Simulation summary

optB88-vdW predicts that Sb2Se2Te (R3m) (under biaxial strain of +3% in the (0001) plane, other dimensions fixed) has a calculated direct band gap of 0.304 eV.

BKS (force field) predicts that SiO2 (P6222) (+1% biaxial strain in the (10-10) plane) has a strain energy of 1.998 meV atom⁻¹ and a mean biaxial stress (tension positive) of 2.286 GPa.

GGA-PBE predicts that the chromium manganese vanadium oxide CrMnV2O8 (C2/m) (+1% equibiaxial strain in (001)) has a volume per atom of 12 Å³/atom.

PET-OMat-S+D3(BJ) (machine-learned potential) gives the barium calcium hafnium oxide BaCaHf2O6 (Pmm2) (at p = 2 GPa) a volume per atom of 14 Å³/atom.

r²SCAN+rVV10 gives PdMoSe4 (P2/m) a volume per atom of 21 Å³/atom.

PET-OMat-S (machine-learned potential) gives Mn2S3 (R-3c) a ΔEf of -0.6 eV atom⁻¹.

PET-OMat-S (machine-learned potential) predicts that ordered In0.5Ga0.5N (P3m1) (-1% equibiaxial strain in (0001)) has a volume per atom of 14 Å³/atom.

r2SCAN meta-GGA gives ordered Zr0.5Ti0.5O2 (P2/c) a volume per atom of 13 Å³/atom.

GGA-PBE gives Y2STe2 (P-6m2) an electron effective mass of 0.84 m_e.

GGA-PBEsol predicts that ordered Ta0.5Nb0.5P (Imm2) (ε_[010] = -0.5%, uniaxial) has a lowest q = 0 optical phonon frequency ν_opt (minus sign if imaginary) of 162.8 1/cm.

PET-OMat-S (machine-learned potential) gives ordered CuCl0.5I0.5 (R-3m) an elastic tensor component C11 of 60.10 GPa, an elastic tensor component C12 of 49.00 GPa, an elastic tensor component C13 of 32.82 GPa, an elastic tensor component C33 of 69.95 GPa and an elastic tensor component C44 of -3.61 GPa.

GGA-PBEsol predicts that Cu3PS4 (Pmn21) (+6.75% shear strain between [100] and [001]) (remark: doubtful) has an average ε∞ of 10.36 and a n∞ (orientational average) of 3.219.

GGA-PBEsol predicts that ordered Hf0.5Ti0.5Si (Cmmm) (at p = 10 GPa) has a volume per atom of 15 Å³/atom.

GGA-PBEsol gives the lithium calcium phosphide LiCaP (P-62m) (+1% equibiaxial strain in (0001)) a lowest q = 0 optical phonon frequency ν_opt (minus sign if imaginary) of 147.4 1/cm.

GGA-PBE predicts that ordered GaAs0.5Sb0.5 (P-4m2) (cell parameters taken from In2AsSb) (remark: without LO-TO splitting) has a maximum zone-center phonon frequency (no LO-TO splitting) of 162 1/cm.

optB88-vdW predicts that a sheet of PtTe2 (+2% biaxial strain in its plane) has an electron affinity of 4.2 eV.

r2SCAN meta-GGA gives ordered AlP0.5As0.5 (P3m1) (ε_[11-20] = +1%, uniaxial) a strain energy of 0.841 meV atom⁻¹ and a longitudinal stress in uniaxial tension (+) or compression (−) of 1.239 GPa.

MACE-MPA-0 (machine-learned potential) gives the Co-Ni-Ag compound Co2NiAg (R3m) (remark: without LO-TO splitting) a maximum zone-center phonon frequency (no LO-TO splitting) of 241 1/cm.

GGA-PBEsol predicts that CaF2-type nickel disilicide (ε_[001] = -1%, uniaxial) has a density of states within about 0.2 eV of the Fermi energy of 0.296 states/eV per atom, a mean Fermi velocity ⟨vF⟩ of 6.548 10⁵ m/s, a strain energy of 0.236 meV atom⁻¹ and a longitudinal stress in uniaxial tension (+) or compression (−) of -0.816 GPa.

SevenNet-0 (machine-learned potential) predicts that the manganese tin titanium oxide Mn2SnTiO6 (R3) has a lowest q = 0 optical phonon frequency ν_opt (minus sign if imaginary) of 126.7 1/cm.

In the lab, SnO2 (rutile, P42/mnm) shows a band gap of 3.8 eV (powder, UV-vis-NIR diffuse reflectance). HSE03 predicts that tin(IV) oxide (P6422) has a calculated direct band gap of 3.542 eV.

AM05 predicts that a sheet of SrZrTe6 (+1.5% biaxial strain in its plane) (remark: doubtful) has a work function of 4.6 eV.

GGA-PBEsol predicts that ordered W0.5Mo0.5Si2 (C2/m) (ε_[100] = -1%, uniaxial) has a longest center-to-vertex distance in the W coordination polyhedron of 2.612 Å and an average lateral strain of 0.178 %.

GGA-PBEsol gives ordered Hf0.25Ti0.75O2 (Cmmm) (ε_[010] = -0.75%, uniaxial) a longest center-to-vertex distance in the Ti coordination polyhedron of 1.996 Å.